Compound	Symmetry	System	Functional	Computed band gap [eV]	experiment
Al2SeS	-	sheet	DFT (PBEsol)	2.04	-
wurtzite GaN	P63mc	+2% biaxial strain in the (0001) plane	DFT (PBE)	1.47	unstrained GaN (P63mc): band gap = 3.34 eV
K2Sn2Se5	C2/c, no. 15	-	PBE0@PBE	2.27	-
Ga2AlB2N5	Imm2, no. 44	biaxially strained by -3.6% in the (001) plane, cell otherwise fixed	rVV10	2.92	-
LuYZrTa	Pmm2, no. 25	under an applied pressure of 2 GPa	PW91	0.00	-
In2GaN3	P3m1, no. 156	-	DFT (PBE)	0.00	-
TaNb2	Fmmm	-2.4% biaxial strain in the (001) plane	LAK	0.00	-
Cs5RbBr6	P-3m1, no. 164	-	HSE06@PBE	5.53	-
Cd3In2GeO8	Cm	+2.25% biaxial strain in the (001) plane	HSE06@PBE	1.48	-
TiSSe	-	isolated sheet, at the lattice parameters of SnSSe	r2SCAN meta-GGA	0.60	-
ScAlN2	C2/m, no. 12	-	DFT (PBE)	1.52	-
BaSrTi2O6	Cm	+2% biaxial strain in the (001) plane, other dimensions held	HSE06 hybrid DFT	3.72	Ba0.5Sr0.5TiO3 (alloy, Pm-3m): optical gap = 3.96 eV (film)
SnSiO3	R32, no. 155	-	LDA+U	0.00	-
MgBi2TiO6	R-3	-	revPBE	2.32	-
rock salt BaS	Fm-3m, no. 225	-1% strain applied along the [110] axis	GW (G0W0@LDA)	3.47	unstrained BaS (NaCl type, Fm-3m): band gap = 3.81 eV (single crystal, 2 K, indirect, X conduction band to Γ valence band)
rutile SnO2	P42/mnm	-	PBE0	3.80	band gap = 3.5 eV (n-type electrode)
orthorhombic CsPbBr3	-	biaxially strained by +2.4% in the (001) plane, cell otherwise fixed	PBE0	4.36	-
CoCuGaSb	Pmc2_1, no. 26	(001) biaxial strain, ε = -2%	DFT (PBEsol)	0.00	-
LiScS2	P3m1, no. 156	biaxially strained by +1.5% in the (0001) plane, cell otherwise fixed	optB86b-vdW	0.86	-
GaAl3P3As	Cm, no. 8	(001) biaxial strain, ε = -1%	DFT (PBEsol)	1.22	-
HfSnS2Se2	P3m1, no. 156	-	GW (G0W0@PBE)	1.39	-
ZrTi5N6	C2/m	+1% uniaxial strain along [100]	MS2	0.00	-
CdIn4As4S	R3m, no. 160	(10-10) biaxial strain, ε = +1%	DFT-LDA	0.00	-
YInGaN3	C2/m, no. 12	under an applied pressure of 3 GPa	HSE06@PBE	1.66	-
defect chalcopyrite CdAl2S4	I-4, no. 82	(110) biaxial strain, ε = +1.2%	DFT (PBEsol)	2.76	unstrained CdAl2S4 (I-4): band gap = 3.82 eV (single crystal, 295 K, transmittance and reflectance)
WMoS4	-	isolated sheet	HSE06@PBE	2.27	-
VSiC2	P3m1, no. 156	without spin polarization	DFT (PBE)	0.00	-
Cs4P2S5	Cm, no. 8	-	r2SCAN meta-GGA	2.37	-
alpha-CsPbI3	-	-	DFT (PBE)	1.44	-
KLaTi2O6	Fm-3m, no. 225	-	HSEsol	3.20	-
SnGe4C	P2_1, no. 4	-	HSE06 hybrid DFT	1.01	-
LiBiO2	P-6m2, no. 187	-	r2SCAN+D3(BJ)	1.36	-